Computed values

SnNiPt3Pd3 (space group Amm2, orthorhombic)
functional: PBEsol
energy of formation: -0.2 eV per atom

Cu21Ir2Al (space group P2/m, monoclinic)
functional: r2SCAN
energy of formation: 0.0 eV per atom

WCd3N4 (space group I-42m, tetragonal)
functional: MACE-MPA-0 (machine-learned potential)
bulk modulus: 112 GPa

ScZrP4 (space group P6/mmm, hexagonal)
functional: PBEsol
volume: 16 Å³ per atom

AgCu3Au3 (space group I4mm)
functional: r2SCAN+SOC
density of states within about 0.2 eV of the Fermi level: 0.276 states/eV per atom

Cd5SnSe3TeS2 (space group Cm, monoclinic)
functional: r2SCAN
density of states within about 0.4 eV of the Fermi level: 0.062 states/eV per atom

AsS2 (space group C2/m, monoclinic), uniaxial strain ∥ [010]: +2%
functional: r2SCAN+D3(BJ)
hole mass (harmonic mean over directions): 0.419 m_e
energy relative to the unstrained cell: 2.160 meV/atom
uniaxial stress, positive in tension: 1.542 GPa

Ni3Ir3Mo2 (space group P-6m2, hexagonal)
functional: PET-OMat-S (machine-learned potential)
energy of formation: -0.2 eV per atom

Sb2Ga3As5 (space group Imm2, orthorhombic)
functional: PBEsol
mean electron mass: 0.16 electron masses

CdGaZr4C2 (space group P-6m2, hexagonal)
functional: PBEsol
volume: 17 Å³ per atom

GaSr3 (space group P4/mmm, tetragonal)
functional: HSE12s
volume: 43 Å³ per atom

PdTa2S6 (space group C2/m, monoclinic), -0.75% equibiaxial strain in (001)
functional: HSE06+D3(BJ)
remark: doubtful
calculated smallest direct gap: 0.554 eV

Tl2PtF6 (space group P-3m1, trigonal), uniaxial strain ∥ [1-100]: -1.5%
functional: PET-OMat-S (machine-learned potential)
energy relative to the unstrained cell: 0.287 meV/atom
uniaxial stress, positive in tension: -0.314 GPa

ScTe (space group P6_3/mmc, hexagonal)
functional: r2SCAN
lattice constant a: 4.136 Å
lattice constant c: 13.77 Å
density: 5.618 g/cm³
mean distance to the nearest neighbour: 2.923 Å
expt.: a = 4.097, c = 13.602 Å (293 K, diffraction); ScTe (hexagonal, P63/mmc): density 5.65 g/cm³ (298 K)

C6HF5O (space group Cc)
functional: rVV10
mean electron mass: 0.64 electron masses

C20H8I2Mn2O8S2 (space group P-1)
functional: r2SCAN+rVV10
calculated smallest direct gap: 2.115 eV